When ZnS (P63mc) is measured, the band gap is 3.91 eV (2H, 2 K, gap at Gamma). Within LDA, wurtzite ZnS (space group P63mc) (started as wurtzite) is found to have a calculated E_gap of 2.2 eV.

Within GW (G0W0 from PBE), Ge2 Sc2 Te5 (space group #164) is found to have a calculated E_gap of 1.0 eV.

H6 Mg2 Os1 (space group #225) ((111) biaxial strain, ε = +2%) was studied in PW91, where its calculated E_gap equals 3.3 eV.

When unstrained Sb2S3 (orthorhombic stibnite, Pnma) is measured, the band gap is 1.7 eV (single crystal, optical absorption). Sb2S3 (space group R-3m) (-0.75% biaxial strain in the (0001) plane) was studied in HSE06, where its calculated E_gap equals 0.6 eV.

Within HSE06, Hf1 O4 W1 (space group #65) (at p = 8 GPa) is found to have a calculated E_gap of 0.0 eV.

In2Ga4ScAlSe12 (space group P1) (+0.75% biaxial strain in the (010) plane) was studied in PBEsol0, where its calculated E_gap equals 1.9 eV.

Within HSE06, Ge1 O8 Si3 (space group #71) (-1.5% uniaxial strain parallel to [010]) is found to have a calculated E_gap of 6.0 eV.

Measurements on Mg1 O2 Zn1 (alloy, P63mc) find a band gap of 4.5 eV (film). Within HSE06@PBE, Mg1 O2 Zn1 (space group #123) ((001) biaxial strain, ε = -0.75%) is found to have a calculated E_gap of 3.6 eV.